Computed values

Ga2SeS3 in P1
functional: r2SCAN
atomic volume: 23.2 Å³/atom

Cu3AlS4 in I-42m
functional: r2SCAN
atomic volume: 17.9 Å³/atom

Zr<sub>2</sub>Te in P-3m1, #164
functional: vdW-DF-cx
atomic volume: 24.2 Å³/atom

ZrSc<sub>7</sub>Sn<sub>4</sub> in I-42m, #121
functional: PET-OMat-S (machine-learned potential)
atomic volume: 24.0 Å³/atom

Fe<sub>2</sub>NiPd in Cmmm, #65
functional: r2SCAN
atomic volume: 12.5 Å³/atom

BaFeO<sub>3</sub> in Pm-3m, #221, under biaxial strain of -1.5% in the (001) plane
functional: LDA+U
atomic volume: 11.5 Å³/atom
expt.: unstrained BaFeO3 (R3m): volume = 13.08 Å³/atom (293 K, diffraction)

Hf2Zr2Se4STe3 in Pm
functional: rVV10
atomic volume: 27.9 Å³/atom

In<sub>2</sub>TlAl<sub>2</sub>Sb<sub>5</sub> in Imm2, #44, at a pressure of 6 GPa
functional: PET-OMat-S (machine-learned potential)
atomic volume: 30.5 Å³/atom

K3YNb2O8 in P-3m1
functional: r2SCAN
atomic volume: 17.5 Å³/atom

Zr<sub>6</sub>CdGa in Pm-3, #200
functional: r2SCAN
atomic volume: 21.4 Å³/atom

Pb<sub>3</sub>Zn<sub>2</sub>SeTe<sub>4</sub> in R3m, #160
functional: PET-OMAD-S (machine-learned potential)
atomic volume: 35.4 Å³/atom

CsMgP in P4/nmm, #129
functional: PET-MAD-S 1.6 (machine-learned potential)
atomic volume: 28.9 Å³/atom

NaMnSe<sub>2</sub> in I-4m2, #119
functional: PBEsol
atomic volume: 22.6 Å³/atom

CdHg<sub>3</sub>O<sub>4</sub> in Pm, #6, under biaxial strain of -2% in the (010) plane
functional: PET-MAD-S 1.6+D3(BJ) (machine-learned potential)
atomic volume: 14.9 Å³/atom

In6AlAs7 in R3m
functional: PBEsol
atomic volume: 27.4 Å³/atom

Zn<sub>3</sub>HgS<sub>4</sub> in Amm2, #38
functional: vdW-DF3-opt2
atomic volume: 22.2 Å³/atom

Na<sub>2</sub>HfTeO<sub>6</sub> in R-3, #148
functional: PBEsol
atomic volume: 11.9 Å³/atom

tetragonal WO3 in P4/ncc, +1% biaxial strain in the (001) plane
functional: HISS
remark: doubtful
atomic volume: 13.7 Å³/atom
expt.: unstrained WO3 (P4/ncc): volume = 13.74 Å³/atom (diffraction)

CsBaSbBr6 in P312
functional: LDA
remark: doubtful: it relaxed to a cell whose proportions differ from the given one's by over 8%
atomic volume: 40.3 Å³/atom

rock-salt BaO in Fm-3m
functional: PBEsol
atomic volume: 20.7 Å³/atom

Sb<sub>4</sub>O<sub>4</sub>SeS in Pm, #6
functional: MACE-MPA-0+D3(BJ) (machine-learned potential)
atomic volume: 20.5 Å³/atom

ReFe<sub>4</sub> in I4/mmm, #139
functional: PET-OMat-S (machine-learned potential)
atomic volume: 12.2 Å³/atom

BeSe in P42/mnm
functional: GFN1-xTB (tight binding)
atomic volume: 17.9 Å³/atom

Ge<sub>2</sub>Sn in Imm2, #44
functional: r2SCAN
atomic volume: 26.7 Å³/atom